DFT results

[r2SCAN+U+rVV10] rhombohedral Mo2VTiO6 (R3): mass per unit volume = 5.78 g/cm^3, decomposition energy (negative if stable) = 24 meV atom⁻¹
[r2SCAN+U] tetragonal CoSbO4 (I41md): Js = 0.00 T
[r2SCAN+rVV10] monoclinic Sb2S3 (P21/m): V/N = 26.1 Å3/atom; vs lab value: Sb2S3 (Pnma): volume = 24.38 Å³/atom (293 K, diffraction)
[HSE06 hybrid DFT] tetragonal AlCuCs2Cl6 (I-42m): computed minimum direct band gap = 4.62 eV